DFT results

Q: What does HSE06+BSE give for monoclinic benzene (C6H6) (P2_1/c) ((001)-plane biaxial strain: +3%)?
A: The exciton binding energy (lowest direct state) is 2.230 eV and the n_BSE(589 nm) is 1.866.

Task: estimate the r²SCAN+rVV10 result for AcCsTe2 (P6_3/mmc).
Answer: electron effective mass m* 0.49 m0

Q: What does r²SCAN+D3(BJ) give for CuC2N3 (Cmcm) (remark: doubtful)?
A: The directionally averaged hole effective mass (harmonic mean) is 1.018 m0.

Q: What does DFT (r2SCAN) give for Fr2NiH4 (I4/mmm) (on the lattice of Fr2PtH4)?
A: The calculated electronic band gap is 1.1 eV.

Task: estimate the hybrid DFT (HSE06) result for ordered Sc0.2Al0.8N (Immm) ((001)-plane biaxial strain: -1.2%).
Answer: calculated smallest valence-to-conduction band gap at the same k-point 3.211 eV and median photon energy of the optical transitions 10.16 eV
Measurements on Sc0.2Al0.8N (wurtzite, P63mc) find a band gap of 5.4 eV (film, optical absorption).

Q: What does DFT (r2SCAN) give for SrVMnP2 (I-4m2) (remark: doubtful)?
A: The average DOS within approximately ±0.2 eV of the Fermi level is 0.308 states/eV per atom, the spin polarization ratio near the Fermi energy is -83.37 %, the maximum local spin moment is 3.591 Bohr magnetons and the orbital part of the moment on the most strongly magnetic element is 0.017 Bohr magnetons.

Task: estimate the MACE-MPA-0 (machine-learned potential) result for ZrTi3C3 (Cmcm) (cell parameters taken from Ti3VC3).
Answer: Hill shear modulus 157.6 GPa, Hill-averaged Young's modulus 404.8 GPa, Poisson's ratio ν_H in the Hill approximation 0.284, aggregate compressional wave velocity V_P 9.506 km s⁻¹, transverse sound velocity v_t of the polycrystalline aggregate 5.223 km s⁻¹ and θ_D from the mean sound velocity 776.6 K

Q: What does SCAN give for GaTa8P3 (P422) (remark: doubtful: it includes the strain energy of another functional's geometry)?
A: The E_form is -0.6 eV atom⁻¹.